1. LaOBr (space group P4/nmm), at 1.5 GPa: HSE calculated minimum direct band gap 5.201 eV; vs experiment: LaOBr (P4/nmm) at ambient pressure: band gap 5.35 eV (powder, diffuse reflectance)